Simulation summary

According to rev-vdW-DF2, NCl in Fm3̄m, No. 225 has a computed energy gap of 0.00 eV. According to HSE06, Ba₂FeCu₃Ga₁₀ in Cm, No. 8 (at 7.5 GPa) has a computed energy gap of 0.00 eV. According to HSE06, Au₈InSn₂ in C2/m, No. 12 ((001) in-plane biaxial strain of -2.25%, no out-of-plane cell relaxation) has a computed energy gap of 0.00 eV. As measured, PbHfO3 (perovskite, Pbam) has a band gap of 3.4 eV (optical measurement). At the HSE06 level, lead hafnium oxide in P4mm, No. 99 shows a computed energy gap of 3.21 eV. At the vdW-DF2 level, AgSnSb in P3m1 (+0.5% biaxial strain in the (0001) plane) shows a computed energy gap of 0.00 eV. At the r2SCAN+D3(BJ) level, ZrSn₂S₆ in P3̄1m, No. 162 (ordered P3̄1m structure with 33% unlike-atom pairs) shows a computed energy gap of 0.82 eV. According to MS-PBEl, TaMoRuCo₄Rh in Amm2, No. 38 (ε_[100] = +3%, uniaxial) has a computed energy gap of 0.00 eV. Experiment gives GaP (P63mc) a band gap of 2.19 eV (nanostructure, film, 10 K, photoluminescence excitation). According to SCAN, hexagonal gallium monophosphide (shear strain of +1.12% between the [11̄00] and [112̄0] directions) has a computed energy gap of 1.66 eV. According to DD-r2SCANH, NaAu₃ZrTe₄ in P4̄2m, No. 111 has a computed energy gap of 1.32 eV. In experiments on unstrained Sr3V2O8 (R-3m), the band gap is 3.75 eV (powder, UV-vis diffuse reflectance). According to HSE06, Sr3V2O8 in R-3m (-0.75% uniaxial strain along [1-100]) has a computed energy gap of 5.24 eV. According to HSE06+D3(BJ), C₁₆H₁₁IO in P1, No. 1 (at 2 GPa) has a computed energy gap of 2.62 eV. According to HSE06, LiICl₂ in P6₃/mmc, No. 194 (at 1 GPa) has a computed energy gap of 1.92 eV. According to HSE03, YTiPt₆ in P4/mmm, No. 123 (shear strain of +1.12% between the [110] and [001] directions) has a computed energy gap of 0.00 eV. According to DD-r2SCANH, C₄H₁₂I₄N₂ in P1̄, No. 2 (at 1.5 GPa) has a computed energy gap of 3.42 eV. When unstrained TaSe2 (2H, P63/mmc) is measured, the band gap is 0 eV (a metal, no gap). At the HSEsol level, 6R-TaSe2 in R3m (-0.5% biaxial strain in the (0001) plane) shows a computed energy gap of 0.00 eV. According to PBEsol, Ag₃Cu₂NiIn₂ in R3m, No. 160 (at 5 GPa) has a computed energy gap of 0.00 eV. Measurements on unstrained Nb3Sb (Pm-3n) find a band gap of 0 eV (a metal, no gap). According to r²SCAN, A15 Nb₃Sb (ε_[001] = +2%, uniaxial) has a computed energy gap of 0.00 eV. According to PBEsol, V₇Co in I4/mmm, No. 139 has a computed energy gap of 0.00 eV. At the HSE06+D3 level, C₁₈H₁₂F₄ in P1̄, No. 2 (ε_[010] = -1%, uniaxial) shows a computed energy gap of 2.33 eV. According to HSE12s, Ta₄RhAl in I422, No. 97 has a computed energy gap of 0.00 eV. At the HSE06 level, ScCoSiC in Pmc2₁, No. 26 shows a computed energy gap of 0.00 eV. At the PBEsol level, SnPb₁₄Si in R3m, No. 160 shows a computed energy gap of 0.00 eV. At the HSE06+D3(BJ) level, InAl₃Te₄ in P6₃mc, No. 186 shows a computed energy gap of 1.39 eV. According to sX-LDA, K2SrCd2Te4 in C2/m (-2.4% biaxial strain in the (010) plane) has a computed energy gap of 1.51 eV. According to N12-SX, copper(II) metavanadate in P1̄, No. 2 ((001) biaxial strain, ε = -2.4%) has a computed energy gap of 3.42 eV. At the MS-B86bl level, WAlO₄ in Immm, No. 71 shows a computed energy gap of 0.00 eV. Experiment gives unstrained GeS2 (amorphous, glass) an optical gap of 3.2 eV (approximate). According to LDA, germanium disulphide in I4̄2d, No. 122 ((100) biaxial strain, ε = +1%) has a computed energy gap of 2.26 eV. According to HSE06, HgTiPt₆ in P4/mmm, No. 123 has a computed energy gap of 0.00 eV. According to AM05, Ta₃NbMo₂ in I4/mmm, No. 139 ((001) biaxial strain, ε = +0.5%) has a computed energy gap of 0.00 eV. At the r2SCAN0 level, Sn₂SSe₃ in Cm, No. 8 (ordered Cm structure with 50% unlike-atom pairs) shows a computed energy gap of 3.29 eV. At the HSE06 level, beta-diplutonium trioxide (ε_[112̄0] = +3.6%, uniaxial) (remark: doubtful) shows a computed energy gap of 1.67 eV. At the HSE06 level, Zr₂IrPt₃Si₄ in P4̄m2, No. 115 shows a computed energy gap of 0.00 eV.